DFT results

Experiment gives unstrained LaGa2 (P6/mmm) a volume of 23.71 Å³/atom (diffraction). According to DFT (PBEsol), LaGa2 [P6/mmm] (+0.5% biaxial strain in the (0001) plane) has a volume of 23 Å^3/atom.